First-principles data

In$_{3}$Ga$_{3}$P$_{2}$Sb$_{4}$ (No. 8) by DFT-PBEsol => volume 28.3 Å³ per atom
C$_{4}$H$_{5}$N$_{3}$O$_{2}$ (No. 1) by PET-MAD-S 1.6+D3(BJ) (machine-learned potential) => volume 9.4 Å³ per atom; vs measured: volume = 9.69 Å³/atom (105 K, diffraction)